Calculated properties

C6H2F4O2 (space group P21/c), +3% biaxial strain in the (010) plane, other dimensions held
functional: HSE06+D3(BJ)
remark: without LO-TO splitting
highest phonon wavenumber at q = 0 (without LO–TO splitting): 3583 cm-1

LiAlC4N4 (space group P-43m)
functional: WC
lowest q = 0 optical phonon frequency ν_opt (minus sign if imaginary): 49.65 cm-1

SbAl4BAs6 (space group P3m1)
functional: PET-MAD-S 1.6 (machine-learned potential)
remark: without LO-TO splitting
highest phonon wavenumber at q = 0 (without LO–TO splitting): 586 cm-1

Mo3Ru3AgAl (space group Pmm2)
functional: WC
remark: doubtful: it includes the strain energy of another functional's geometry
formation energy per atom: 0.17 eV/atom

RbAgSiCl6 (space group P312)
functional: LDA
remark: doubtful
directionally averaged hole effective mass (harmonic mean): 3.490 m_e

Nb15Mn (space group Cmmm)
functional: r²SCAN
average DOS within approximately ±0.4 eV of the Fermi level: 1.217 states/eV per atom

HfIrCu (space group Cmcm)
functional: GGA-PBEsol
computed electronic band gap: 0.00 eV

AgSnTlS3 (space group Cmcm)
functional: HSE
strong-absorption onset (α = 10 μm⁻¹): 2.157 eV
reflectivity at 589 nm: 34.38 %
refractive index at 589 nm: 3.789
k (589 nm): 0.404
refractive index at 193 nm: 1.557
k (193 nm): 1.931

MgHf5 (space group P-62m)
functional: MACE-MPA-0 (machine-learned potential)
formation energy per atom: 0.05 eV/atom

Mn2C (space group Pnnm)
functional: WC
computed electronic band gap: 0.00 eV

As2SO2 (space group C2), +3% biaxial strain in the (001) plane
functional: GLLB-SC
directionally averaged hole effective mass (harmonic mean): 1.325 m_e

LiMoPO (space group Pmma), +2.4% (100) biaxial strain, out-of-plane dimension fixed
functional: GGA-PBEsol
average DOS within approximately ±0.2 eV of the Fermi level: 0.639 states/eV per atom
total energy per atom referenced to zero strain: 8.343 meV per atom
average in-plane stress (σ_xx + σ_yy)/2 (tensile > 0): 3.951 GPa

Ba3CoNb2O9 (space group P-3m1), +2.25% shear strain between [0001] and [11-20]
functional: PET-OMat-S (machine-learned potential)
total energy per atom referenced to zero strain: 1.163 meV per atom
shear stress τ: 1.164 GPa

Cu2CdSiTe4 (space group Ama2), [100]–[010] shear strain: +4.5%
functional: r²SCAN
remark: doubtful
CBM effective mass: 0.27 m_e

NbVInC (space group P-3m1)
functional: HSE
stiffness matrix element C33: 289.8 GPa
stiffness matrix element C44: 114.5 GPa
Poisson's ratio (Voigt–Reuss–Hill average): 0.226
polycrystalline longitudinal sound velocity: 6.321 km s⁻¹
transverse acoustic velocity v_T in polycrystalline form: 3.762 km s⁻¹
Θ_D (elastic): 509.0 K

BiSbSeTe2 (space group C2)
functional: PET-OMAD-S (machine-learned potential)
formation energy per atom: -0.12 eV/atom

SrCaLu4O8 (space group Amm2)
functional: HSE
computed electronic band gap: 4.73 eV

Sc5AlGaN7 (space group R3m), biaxially strained by -1.5% in the (0001) plane
functional: r²SCAN
V/N: 10.5 Å3/atom

C6H10O6 (space group C2)
functional: rVV10
V/N: 8.7 Å3/atom
measured: volume = 9.23 Å³/atom (296 K, diffraction)

1T-GeS2 (space group P-3m1)
functional: rev-vdW-DF2
V/N: 19.8 Å3/atom
measured: GeS2 (I-42d): volume = 22.88 Å³/atom (diffraction)

CaNiO2 (space group P4/mmm)
functional: PBEsol+DMFT
max. long-lived d moment (PM state): 1.765 μ_B
largest instantaneous d-electron local moment: 1.837 μ_B

In5GaP3As3 (space group Cm)
functional: GGA-PBEsol
V/N: 25.8 Å3/atom

Hf4ZrRh (space group P4/mmm), uniaxial [001] strain of +0.5%
functional: GGA-PBEsol
V/N: 20.0 Å3/atom

Cd2Mg4S5Se (space group P3m1), [11-20]–[0001] shear strain: +1.5%
functional: GLLB-SC
computed electronic band gap: 2.66 eV

Se (space group C2221), +1% uniaxial strain along [100], other dimensions held
functional: evGW0@r2SCAN
computed min. direct gap: 2.252 eV
measured: unstrained Se (P3221): smallest direct gap = 1.95 eV (at an unstated temperature)

YRhZn4 (space group F-43m)
functional: WC
CBM effective mass: 0.83 m_e

CHN (space group I4mm)
functional: HSE06+BSE
E_B of the lowest-lying direct exciton: 4.246 eV
energy of the lowest optically active exciton: 5.378 eV
index of refraction at 589 nm (excitons included): 1.610

TaPt2Ni (space group I4/mmm), uniaxial [001] strain of +2%
functional: r²SCAN
mean transverse normal strain: -0.689 %

BaNiGa2 (space group Cmcm)
functional: EV93
computed electronic band gap: 0.00 eV

Co2GaGe (space group Fm-3m), on the lattice of Co2AlGe
functional: BEEF-vdW
average DOS within approximately ±0.2 eV of the Fermi level: 0.371 states/eV per atom
⟨v_F⟩: 4.983 10⁵ m/s
spin polarization around the Fermi energy: 32.46 %
arithmetic mean of the Voigt and Reuss shear moduli: 59.18 GPa
E_Hill: 160.5 GPa
stiffness matrix element C11: 263.7 GPa

BiIn2SbTe6 (space group Cm)
functional: vdW-DF3-opt1
remark: doubtful: it includes the strain energy of another functional's geometry
formation energy per atom: -0.21 eV/atom

LaPdCuCd (space group R3m)
functional: r2SCAN+SOC
formation energy per atom: -0.45 eV/atom